## 4H-carborundum (P6$_{3}$mc, no. 186)
DFT (PBEsol) results
lattice constant a: 3.078 Å
lattice constant c: 10.08 Å
density: 3.221 g/cm³
mean distance to the nearest neighbour: 1.885 Å
shortest distance from C to its first shell of neighbours: 1.883 Å
longest distance from C to its first shell of neighbours: 1.895 Å
experiment: a = 3.081, c = 10.085 Å (4H), density = 3.22 g/cm³ (4H, 298 K, from lattice parameters)

## Ga$_{2}$AlB$_{3}$N$_{6}$ (Amm2, no. 38)
optB88-vdW results
remark: doubtful: it includes the strain energy of another functional's geometry
formation energy: -0.7 eV per atom

## Nb$_{2}$CO (P-6m2, no. 187)
DFT (PBE) results
formation energy: -1.2 eV per atom

## CaCu5-type LaCo$_{5}$, +2% biaxial strain in (0001), no Poisson relaxation
vdW-DF2 results
magnetic moment: 1.2 μB per atom
experiment: unstrained LaCo5 (CaCu5 type, P6/mmm): saturation moment per atom = 1.18 μB (4.2 K)

## Zr$_{4}$AlSiC$_{2}$ (Pm, no. 6), pressurized to 20 GPa
DFT (PBEsol) results
lattice constant a: 4.921 Å
lattice constant b: 3.183 Å
lattice constant c: 7.429 Å
density: 6.414 g/cm³
mean distance to the nearest neighbour: 2.255 Å
mean distance from the Zr site to its first shell of neighbours: 2.291 Å

## silver chromium disulfide (R3m, no. 160)
LAK results
largest spin moment on one atom: 3.001 μB
experiment: ordered moment = 2.66 μB (for Cr, at 1.5 K, by neutron diffraction, on a powder)

## Hf3Sn3N8 (R-3m), +2% biaxial strain in the (11-20) plane, other dimensions held
DFT (PBEsol) results
mean in-plane stress, positive in tension: 8.585 GPa

## Zn$_{6}$GaAl$_{3}$O$_{12}$ (zinc gallium aluminum oxide) (Cm, no. 8)
mBJ results
calculated smallest direct gap: 3.146 eV

## SrSc$_{2}$NbO$_{6}$ (strontium scandium niobium oxide) (Pmc2$_{1}$, no. 26)
MACE-MPA-0 (machine-learned potential) results
bulk modulus: 151 GPa

## Sc$_{2}$HfO$_{5}$ (scandium hafnium oxide) (Cmc2$_{1}$, no. 36), uniaxial strain ε = -3.6% along [100]
MACE-MPA-0 (machine-learned potential) results
energy relative to the unstrained cell: 9.875 meV/atom
uniaxial stress, positive in tension: -6.253 GPa

## Ba$_{2}$RuPbO$_{6}$ (barium ruthenium lead oxide) (P4/mmm, no. 123)
DFT (PBEsol) results
remark: doubtful
density of states within about 0.2 eV of the Fermi level: 0.236 states/eV per atom
spin polarisation near the Fermi level: -46.62 %
largest spin moment on one atom: 1.346 μB

## CoNi4Cu5 (P-6m2), at 20 GPa
DFT (PBEsol) results
spin polarisation near the Fermi level: -23.89 %

## Ag3Cu3Sn2 (Pm)
PET-MAD-S 1.6 (machine-learned potential) results
remark: without LO-TO splitting
highest zone-center phonon: 181 cm⁻¹

## In$_{2}$GaAlN$_{4}$ (indium gallium aluminum nitride) (P3m1, no. 156), P3m1 ordering, 40% unlike pairs
DFT (PBEsol) results
calculated band gap: 0.6 eV

## CdSn$_{2}$ZnO$_{4}$ (cadmium tin zinc oxide) (I4mm, no. 107), same cell size and shape as MgSn$_{2}$ZnO$_{4}$
PBE+D3(BJ) results
calculated band gap: 0.7 eV

## SnSb (P4/mmm), +0.75% uniaxial strain along [110]
DFT (r2SCAN) results
remark: doubtful
mean Fermi velocity: 12.07 10⁵ m/s